Computed values

formula & space group & system & functional & remark & result & measured \\
\hline
IrCu & No. 187 & - & PBEsol & - & volume 13.0 Å^3/atom & - \\
B1 calcium sulfide & - & under biaxial strain of +0.8% in the (111) plane & PBEsol & without LO-TO splitting & top zone-centre optical mode 226 cm⁻¹ & unstrained CaS (Fm-3m): highest zone-centre phonon 232 cm⁻¹ (infrared spectroscopy) \\
Zr$_{2}$TaC$_{3}$ & No. 139 & - & LDA & - & density of states N(E) averaged over approximately E$_{F}$ ± 0.2 eV 0.238 states/eV per atom & - \\
Nb & Im-3m & - & MS2 & - & bulk modulus B$_{0}$ 187 GPa & bulk modulus 168 GPa (bcc) \\
zinc-blende aluminum arsenide & - & ε_[110] = -1.2%, uniaxial & AM05 & doubtful & electron effective mass m* 0.32 m_e & unstrained AlAs (zinc blende, F-43m): electron mass 0.71 m_e (density-of-states) \\
LiIn & No. 221 & lattice parameters set to LiAg values & PBEsol & - & λ 0.295; electron mean free path at 300 K 21.45 nm & - \\
B2 YZn & - & (001) in-plane biaxial strain of +2%, no out-of-plane cell relaxation & PBEsol & - & ⟨d$_{NN}$⟩ 3.091 Å; minimum distance from Y to its nearest neighbors 3.091 Å; longest Y–X distance (X = first-shell neighbor) 3.091 Å & - \\
Os & P63/mmc & +1.6% biaxial strain in the (0001) plane & PBEsol & - & resistivity–mean free path product in the basal plane 6.672 10⁻¹⁶ Ω m²; ρ × λ parallel to the c axis 4.378 10⁻¹⁶ Ω m²; ΔE vs. the undeformed cell 19.52 meV atom⁻¹; half-trace of the in-plane stress tensor (compression negative) 13.09 GPa & - \\
AlBPSb & No. 156 & at a pressure of 6 GPa & PBEsol & - & (V − V$_{0}$)/V$_{0}$ -5.671 % & - \\
α-tantalum hemicarbide & - & at a pressure of 3 GPa & PBEsol & - & second-order elastic constant C$_{33}$ 546.0 GPa; second-order elastic constant C$_{44}$ 143.0 GPa; Hill-averaged Poisson ratio 0.271; polycrystalline longitudinal sound velocity 5.654 km s⁻¹; aggregate shear-wave velocity V$_{S}$ 3.168 km s⁻¹; elastic-constant Debye temperature T$_{D}$ 441.0 K & - \\
diamond cubic silicon & No. 227 & at a pressure of 6 GPa & PBEsol & - & theoretical E$_{g}$ 0.36 eV & Si (Fd-3m) at ambient pressure: band gap 1.17 eV (indirect) \\
rock-salt lithium bromide & - & at a pressure of 15 GPa & PBEsol & - & a 4.929 Å; D$_{calc}$ 4.818 g/cc; ⟨d$_{NN}$⟩ 2.464 Å; minimum distance from Li to its nearest neighbors 2.464 Å; longest Li–X distance (X = first-shell neighbor) 2.464 Å; (V − V$_{0}$)/V$_{0}$ -24.38 % & LiBr (rock salt, Fm-3m) at ambient pressure: a = 5.48 Å (X-ray diffraction); LiBr (rock-salt, Fm-3m) at ambient pressure: density 3.46 g/cm³ \\
lithium antimonide & No. 225 & - & r2SCAN+D3(BJ) & - & theoretical lowest direct band-gap energy E$_{dir}$ 3.161 eV & Li3Sb (Fm-3m): smallest direct gap 3.1 eV (film, optical) \\
β-strontium cyanamide & No. 166 & under biaxial strain of -1.6% in the (0001) plane & PBEsol & - & volume 16.6 Å^3/atom & unstrained SrCN2 (R-3m): volume 17.12 Å³/atom (293 K, diffraction) \\
YGaN2 & P-4m2 & - & PBEsol & - & volume 14.4 Å^3/atom & - \\
molybdenum & No. 229 & - & PBEsol & - & volume 15.3 Å^3/atom & volume 15.58 Å³/atom (diffraction) \\